{"compound": "NiCr₂O₄", "space_group": "Imma", "expt.": "NiCr2O4 (I41/amd): bulk modulus = 183 GPa (powder, 300 K, synchrotron XRD in helium-loaded diamond-anvil cell)", "method": "r2SCAN+U", "incompressibility [GPa]": 193}